Formula, Space group, Case, Method, Remark, Result, experiment
tellurium trioxide, R-3c, "Zr atom occupying a Te lattice site (Zr_Te), substituted fraction x = 1/8", mBJ, -, computed widest gap in the density of states around EF 2.171 eV; computed HOMO-LUMO gap 0.000 eV, undoped TeO3 (R-3c): band gap 3.1 eV (reanalysis of a published diffuse reflectance spectrum)
stannite CZTS, -, -, DFT-HSE06, -, computed widest gap in the density of states around EF 1.270 eV; computed HOMO-LUMO gap 1.270 eV, -
HgZn3S3Se, R3m, "neutral vacancy on the Se sublattice (V_Se) (next to 4 Zn), 48 atoms per supercell", r2SCAN+SOC, -, computed widest gap in the density of states around EF 0.988 eV; computed HOMO-LUMO gap 0.988 eV, -
NaMgIrH6, F-43m, "neutral H vacancy, 36-atom cell", DD-r2SCANH, doubtful, computed widest gap in the density of states around EF 2.034 eV, -
Ca2PdH4, I4/mmm, "Cu substituting for Pd, 1 in 5", DFT-r2SCAN, -, computed widest gap in the density of states around EF 0.668 eV; computed HOMO-LUMO gap 0.000 eV, -
AgGa2S3I, Cm, "Se atom occupying a S lattice site (Se_S) (next to 2 Ag and 2 Ga), substituted fraction x = 1/15", mBJ, -, computed widest gap in the density of states around EF 2.072 eV; computed HOMO-LUMO gap 2.072 eV, -
MgZn7S5Se3, Cm, "neutral S vacancy (site 5 of 5), 32-atom cell", DFT-HSE06, -, computed widest gap in the density of states around EF 2.332 eV; computed HOMO-LUMO gap 2.332 eV, -
ordered Sc0.5Al0.5N, C2/m, "P atom occupying a N lattice site (P_N) (site 1 of 4), substituted fraction x = 1/16", MS-PBEl, -, computed widest gap in the density of states around EF 0.992 eV; computed HOMO-LUMO gap 0.992 eV, -
In7PAs4Sb2, P1, "neutral P-on-As antisite (site 3 of 4), 28-atom cell", M06-SX, -, computed widest gap in the density of states around EF 0.225 eV; computed HOMO-LUMO gap 0.225 eV, -
orthorhombic CaGe2O5, -, "Se atom occupying an O lattice site (Se_O) (site 4 of 4), substituted fraction x = 1/20", DFT-PBEsol, -, computed widest gap in the density of states around EF 1.159 eV; computed HOMO-LUMO gap 1.159 eV, -
SrLa2O4 (strontium lanthanum oxide), Cmcm, -, DFT-HSE06, -, computed widest gap in the density of states around EF 4.069 eV; computed HOMO-LUMO gap 4.069 eV, -
Hf2TiSiO8, Cmm2, "neutral O vacancy (site 2 of 4), 24-atom cell", DFT-HSE06, "doubtful: a missing or small moment may come from starting with too little spin, or none", computed widest gap in the density of states around EF 3.116 eV; computed HOMO-LUMO gap 0.673 eV, -
Sr2SiS4, P21/m, -, r2SCAN0, -, computed widest gap in the density of states around EF 4.936 eV; computed HOMO-LUMO gap 4.936 eV, "optical gap 4.35 eV (roughly, the onset of absorption, at an unstated temperature, by diffuse reflectance, on a powder)"
In5AlP5Sb, P3m1, -, r2SCAN50, -, computed widest gap in the density of states around EF 2.357 eV; computed HOMO-LUMO gap 2.357 eV, -
Rb2TaSCl5, I4mm, "Sb atom occupying a S lattice site (Sb_S), substituted fraction x = 1/4", HSE06+SOC, -, computed widest gap in the density of states around EF 1.144 eV; computed HOMO-LUMO gap 1.060 eV; net spin magnetisation per cell 1 Bohr magnetons; largest on-site spin moment 0.523 Bohr magnetons; maximum absolute m_orb over all atomic sites 0.285 Bohr magnetons, -
silver bismuth tungstate, I-4, "neutral H interstitial (H_i), 24 atoms per supercell", GW (G0W0@r2SCAN), -, computed widest gap in the density of states around EF 2.413 eV; computed HOMO-LUMO gap 1.589 eV, -
Ga8P3As3Sb2, Amm2, "Sn atom occupying a Ga lattice site (Sn_Ga) (next to 4 As), substituted fraction x = 1/16", DFT-HSE06, -, computed widest gap in the density of states around EF 0.713 eV; computed HOMO-LUMO gap 0.000 eV, -
H2NiC2N4, Pnnm, -, DFT-r2SCAN, -, computed widest gap in the density of states around EF 2.128 eV; computed HOMO-LUMO gap 2.128 eV, -
CsKSiH6, F-43m, "Sb atom occupying a Si lattice site (Sb_Si), substituted fraction x = 1/8", DFT-HSE06, -, computed widest gap in the density of states around EF 2.158 eV; largest on-site spin moment 0.071 Bohr magnetons, -
MgMoF6 (magnesium molybdenum fluoride), C2/m, "O atom occupying a F lattice site (O_F) (site 1 of 2), substituted fraction x = 1/24", vdW-DF-C09, -, computed widest gap in the density of states around EF 3.223 eV; computed HOMO-LUMO gap 0.000 eV, -
MgZn6S6Se, R3m, "neutral Se on the S site (Se_S) (site 4 of 6), 42 atoms per supercell", DFT (LDA), -, computed widest gap in the density of states around EF 1.636 eV; computed HOMO-LUMO gap 1.636 eV, -
Li2BaCaP2, P-3m1, "Rb substituting for Ba, 1 in 4", DFT (LDA), -, computed widest gap in the density of states around EF 0.737 eV; computed HOMO-LUMO gap 0.000 eV, -
BaLa2SnO6 (barium lanthanum tin oxide), P21/c, "Pb atom occupying a Sn lattice site (Pb_Sn), substituted fraction x = 1/4", RS-DDH, -, computed widest gap in the density of states around EF 4.918 eV; computed HOMO-LUMO gap 4.918 eV, -
cubic strontium titanate, Pm-3m, "Gd atom occupying a Sr lattice site (Gd_Sr), substituted fraction x = 1/8", TM, doubtful: the cell's symmetry or starting geometry may have kept it from a lower structure, computed widest gap in the density of states around EF 2.171 eV, "undoped SrTiO3 (Pm-3m): band gap 3.31 eV (powder, diffuse reflectance)"
Pb3HfZr2O9 (lead hafnium zirconium oxide), P3m1, "Bi atom occupying a Pb lattice site (Bi_Pb) (site 3 of 3), substituted fraction x = 1/9", DFT-HSE06, -, computed widest gap in the density of states around EF 4.008 eV; computed HOMO-LUMO gap 0.000 eV, -
wurtzite-stannite Cu2ZnGeS4, Pmn21, "Cl substituting for S (site 1 of 3), 1 in 16", DFT-HSE06, doubtful, computed widest gap in the density of states around EF 0.936 eV, "undoped Cu2ZnGeS4 (orthorhombic, Pmn21): band gap 2.1 eV"
LiNbO3-type zinc metatitanate, -, "Hf atom occupying a Zn lattice site (Hf_Zn), substituted fraction x = 1/8", DFT-PBEsol, -, computed widest gap in the density of states around EF 2.758 eV; computed HOMO-LUMO gap 0.000 eV, undoped ZnTiO3 (R-3): band gap 3.1 eV
Eu2H3Cl, P-3m1, -, HISS, -, computed widest gap in the density of states around EF 1.839 eV; computed HOMO-LUMO gap 1.839 eV; largest on-site spin moment 6.813 Bohr magnetons, -
Y3Sc5N8 (yttrium scandium nitride), Pm, -, PBEsol0, -, computed widest gap in the density of states around EF 1.540 eV; computed HOMO-LUMO gap 1.540 eV, -
chalcopyrite magnesium silicon arsenide, -, "Cd atom occupying a Mg lattice site (Cd_Mg), substituted fraction x = 1/10", DFT-HSE06, -, computed widest gap in the density of states around EF 1.813 eV; computed HOMO-LUMO gap 1.813 eV, undoped MgSiAs2 (I-42d): band gap 1.83 eV
chalcopyrite silver aluminum selenide, -, "Bi atom occupying an Ag lattice site (Bi_Ag), substituted fraction x = 1/8", DFT-PBEsol, -, computed widest gap in the density of states around EF 0.437 eV; computed HOMO-LUMO gap 0.253 eV, undoped AgAlSe2 (I-42d): band gap 2.55 eV
CuGeF6, P-1, "neutral F vacancy (site 2 of 3), 32-atom cell", HISS, -, computed widest gap in the density of states around EF 1.359 eV; computed HOMO-LUMO gap 0.249 eV; net spin magnetisation per cell 3 Bohr magnetons; largest on-site spin moment 0.873 Bohr magnetons, -